DFT results

| compound | space group | case | lab value | method | mean atomic volume [Å³/atom] |
|---|---|---|---|---|---|
| MgGa$_2$SiO$_6$ | I4/m | - | - | r2SCAN | 9.5 |
| TaAs | P$\bar{6}$2m | - | - | optB88-vdW | 20.4 |
| AgCl | P6$_3$mc | - | AgCl (Fm-3m): volume = 21.33 Å³/atom (diffraction) | vdW-DF3-opt1 | 25.6 |
| Zr4SnPN2 | P-6m2 | - | - | HSE06 | 16.1 |
| GaAl$_2$P$_3$ | P31m | - | - | PBEsol | 20.4 |
| Ca$_6$Sn$_2$NF | Fm$\bar{3}$m | - | - | mBEEF | 24.1 |
| Ta8Si3C | P-3m1 | - | - | SevenNet-l3i5 (machine-learned potential) | 16.9 |
| CuNiGaAl | P4mm | - | - | LDA | 12.0 |
| IrCu$_3$ | Pmmm | - | - | PBEsol | 12.2 |
| BeAg2TiSe4 | I-4 | - | - | SevenNet-0 (machine-learned potential) | 24.1 |
| BeGeSb$_2$ | I$\bar{4}$2d | - | - | PBEsol | 24.9 |
| hexagonal Sb2Te | P-3m1 | +1% biaxial strain in the (0001) plane | - | rev-vdW-DF2 | 32.2 |
| Ga2Te5 | I4/m | -2.4% uniaxial strain along [001] | - | PBEsol | 29.8 |
| Ti$_3$MoN$_2$ | Imma | - | - | HSE12+SOC | 11.9 |
| Y2GaSi2 | P4/mbm | - | - | r²SCAN+SOC | 20.6 |
| CaF2 | Pnma | - | CaF2 (Fm-3m): volume = 13.50 Å³/atom (100 K, diffraction) | PET-OMAD-S (machine-learned potential) | 12.2 |